cobalt(II) arsenate (space group P2_1/c) by r²SCAN+U → K0 123 GPa
FeTa2S6 (space group Cm) by r2SCAN meta-GGA → magnetization M 0.00 μ_B/atom
Bi2Fe2Al2O9 (space group Pbam) by r²SCAN+U → V/N 12.7 Å³ per atom
Tl3PmS3 (space group P2_1/m), (1 0 -1)-oriented surface by r²SCAN+rVV10 → specific surface energy 0.29 J m-2
ordered ZnSe0.8S0.2 (space group R3m) by r²SCAN+rVV10 → V/N 21.8 Å³ per atom
trigonal GST by r²SCAN+rVV10 → V/N 30.2 Å³ per atom
Cs2AgNbTe4 (space group Fddd) by r²SCAN+rVV10 → V/N 40.1 Å³ per atom
β-zinc oxalate by r²SCAN+rVV10 → shear modulus μ 40 GPa, Young's modulus 98 GPa
Th3MgC (space group Pm-3m) by r2SCAN meta-GGA → K0 79 GPa
V2F7 (space group C2/c) by r²SCAN+U → shear modulus μ 19 GPa, Young's modulus 47 GPa
Ti5In4Al (space group P4/mmm) by DFT (PBEsol) → K0 111 GPa
wurtzite indium phosphide (space group P6_3mc) by r²SCAN+rVV10 → magnetization M 0.00 μ_B/atom
Sc3Se2S2 (space group C2/m) by derived from ABINIT (r²SCAN) and from the RPA on formation and cohesion (on r²SCAN's orbitals) → absolute difference between the RPA and DFT formation energies 0.059 eV per atom
stannite-type Cu2CdSnTe4 by HSE06+D3 → ΔEf -0.25 eV per atom
Ni3Mo2O8(TeO3) (space group C2/m) by r²SCAN+U → V/N 12.1 Å³ per atom [observed: volume = 12.08 Å³/atom (293 K, diffraction)]
Na3Cu4S4 (space group Pbam) by r2SCAN meta-GGA → calculated bandgap energy 0.00 eV [observed: band gap = 0 eV (metallic, no gap)]